First-principles data

In experiments on Cd0.5Zn0.5S0.5Se0.5 (wurtzite, P63mc), the band gap is 2.45 eV (film, 300 K, optical transmission). CdZnSSe in P3m1 was studied in r²SCAN, where its computed minimum direct band gap equals 1.359 eV.

rhombohedral BiGaInO6Sb in R3 (2 GPa) was studied in DD-r2SCANH, where its computed minimum direct band gap equals 4.961 eV.

Within RS-DDH, triclinic MgSSc2SeTe2 in P1 is found to have a computed minimum direct band gap of 2.757 eV.

Within GGA-PBEsol, tetragonal MgTe2Zn in P-4m2 is found to have a computed minimum direct band gap of 1.538 eV.

When SnTe (Fm-3m) is measured, the band gap is 0.18 eV. Within LAK, orthorhombic SnTe (tin telluride) in Cmc2_1 is found to have a computed minimum direct band gap of 0.993 eV.

Al2Te5 in I4/m (on the lattice of In2Te5) was studied in HSE, where its computed minimum direct band gap equals 1.961 eV.

Zn3HfTi2N6 in C2/m was studied in LAK, where its computed minimum direct band gap equals 1.603 eV.

Experimentally, PbBr2 (Pnma) at ambient pressure has a band gap of 4.1 eV (8 K, two-photon excitation spectroscopy). orthorhombic lead bromide (4 GPa) was studied in DFT-LDA, where its computed minimum direct band gap equals 3.016 eV.

Within r2SCAN+rVV10, orthorhombic Si11Sn in Pmm2 is found to have a computed minimum direct band gap of 0.459 eV.

Within HSE12s, cubic Ag2AlF6K in Fm-3m is found to have a computed minimum direct band gap of 5.496 eV.

orthorhombic As5GaSc4 in Imm2 (keeping the In4GaAs5 lattice) was studied in HSE, where its computed minimum direct band gap equals 2.173 eV.

Within r²SCAN, monoclinic Cu2Ga2Se3Te in C2 (sheared by +2.4% between the [100] and [010] axes) is found to have a computed minimum direct band gap of 0.545 eV.

trigonal AlAs2Ga2P in P3m1 ((0001)-plane biaxial strain: -0.75%) was studied in HSE, where its computed minimum direct band gap equals 2.080 eV.

Within HSE, monoclinic Bi2NaRbSe4 in C2 is found to have a computed minimum direct band gap of 1.945 eV.

tetragonal SSeZn2 in P-4m2 was studied in GGA-PBEsol, where its computed minimum direct band gap equals 1.546 eV.

Within TASK, BaS2 in Immm is found to have a computed minimum direct band gap of 2.231 eV.

orthorhombic CdMg3O4 in Pmmm (+1.5% [100] uniaxial strain) was studied in HSE, where its computed minimum direct band gap equals 4.399 eV, its energy difference ΔE with respect to the unstrained lattice equals 1.822 meV/atom and its σ_uniaxial (tensile > 0) equals 3.707 GPa.

As measured, In0.5Al0.5P (zincblende random alloy, F-43m) has a smallest direct gap of 2.6 eV (film, low-temperature optical absorption). Within HSE, tetragonal AlInP2 in P-4m2 is found to have a computed minimum direct band gap of 2.143 eV.

rhombohedral CaO6Sc2Zr in R3 (7.5 GPa) was studied in HSE03, where its computed minimum direct band gap equals 6.015 eV.

orthorhombic AlAs2B in Pmm2 ((001)-plane biaxial strain: +3%) was studied in DFT-LDA, where its computed minimum direct band gap equals 0.205 eV.

rhombohedral La6MoO12 in R-3 (8 GPa) was studied in HSE, where its computed minimum direct band gap equals 3.700 eV.

Within GLLB-SC, chalcopyrite-type CuN2P (uniaxial [110] strain of +2.25%, laterally clamped) is found to have a computed minimum direct band gap of 4.063 eV.

Experimentally, MgZn3Te4 (alloy, F-43m) has a band gap of 2.4 eV (UV-vis-NIR transmittance). MgZn3Te4 in Pm was studied in HSE, where its computed minimum direct band gap equals 2.261 eV.

monoclinic PtS4Se2Zr2 in C2/m was studied in r²SCAN, where its computed minimum direct band gap equals 1.228 eV.

Within rVV10, Zr2SSe3 in Pm is found to have a computed minimum direct band gap of 0.561 eV.

Within PBEsol+D3(BJ), monoclinic CaClO2Sb in P2_1/m is found to have a computed minimum direct band gap of 3.700 eV.

tetragonal MgPb4S3Se2 in I4mm (keeping the Pb4CdS3Se2 lattice) was studied in HSE, where its computed minimum direct band gap equals 1.257 eV.

Within HSE, cubic Ba2AlTaO6 (barium aluminum tantalate) in Fm-3m is found to have a computed minimum direct band gap of 4.777 eV.

Within HSE, Mg6SeTe5 in R3 is found to have a computed minimum direct band gap of 3.163 eV.

orthorhombic Al5AsP4 in Imm2 (2 GPa) was studied in r2SCAN+D3(BJ), where its computed minimum direct band gap equals 1.728 eV.

trigonal AlGa2N4Sc in P3m1 ((0001)-plane biaxial strain: -3%) was studied in OFR2, where its computed minimum direct band gap equals 2.590 eV.

Within evGW0@r2SCAN, rhombohedral AlGaIn3N5 in R3m ((10-10)-plane biaxial strain: -1.5%) is found to have a computed minimum direct band gap of 1.021 eV.